Simulation summary

Within HSEsol, Ti2Ni2GaP (R3m) is found to have a computed energy gap of 0.8 eV.

trigonal selenium (P3121) (+1% biaxial strain parallel to (0001)) was studied in LAK, where its computed energy gap equals 1.4 eV. As measured, unstrained Se (grey (trigonal), P3121) has a band gap of 1.8 eV.

Within PBEsol0, Mg2Hg3S5 (Imm2) is found to have a computed energy gap of 2.3 eV.

Within HSE06, Sc3GaN4 (Fmmm) is found to have a computed energy gap of 1.6 eV.

paraelectric SnPS3 was studied in PBE0@PBE, where its computed energy gap equals 3.2 eV.

zinc-blende GaP (F-43m) (-1.2% biaxial strain in the (001) plane) was studied in GW (G0W0@PBE), where its computed energy gap equals 2.1 eV. Experimentally, unstrained GaP (cubic, F-43m) has a band gap of 2.26 eV (300 K).

Within PBEsol, HfSiO4 (Cmmm) (+1.5% uniaxial strain along [001]) is found to have a computed energy gap of 1.9 eV. As measured, unstrained HfSiO4 (amorphous) has a band gap of 6.0 eV.

B1 lithium chloride (-1% biaxial strain parallel to (110)) was studied in PBE0, where its computed energy gap equals 8.7 eV. In experiments on unstrained LiCl (Fm-3m), the optical gap is 8.6 eV (lowest absorption peak).

A 2D sheet of Sn2S3Se (ε = +6% along the shortest lattice translation, zero transverse strain) was studied in HSE06, where its computed energy gap equals 1.9 eV.

2H-WSSe (P63mc) ([0001]–[11-20] shear strain: +3.6%) was studied in HSE06, where its computed energy gap equals 1.3 eV. Experiment gives WSSe (P3m1) an optical gap of 1.89 eV (film, 1 layer, 4 K, reflectance contrast and photoluminescence).

Within HSE06@PBE, CdZn2Te3 (Cm) (Cm atomic arrangement with 44% mixed pairs) is found to have a computed energy gap of 1.5 eV.

YTaO4 (yttrium tantalate) (P21) was studied in mBJ, where its computed energy gap equals 4.5 eV. Experiment gives YTaO4 (P2/c) an optical gap of 5.1 eV (at an unstated temperature, from absorption and luminescence, on a powder).

HfSnO4 (Cmmm) was studied in PBE+SOC, where its computed energy gap equals 2.4 eV.

Within LDA, AgLaO2 (R-3m) (on the lattice of KLaO2) is found to have a computed energy gap of 1.0 eV.

HfZrSe4 (P21/m) was studied in PBE, where its computed energy gap equals 0.6 eV.

Within LDA, Ga3Al2P5 (Cm) (-3% axial strain along [100] at fixed cross-section) is found to have a computed energy gap of 1.1 eV.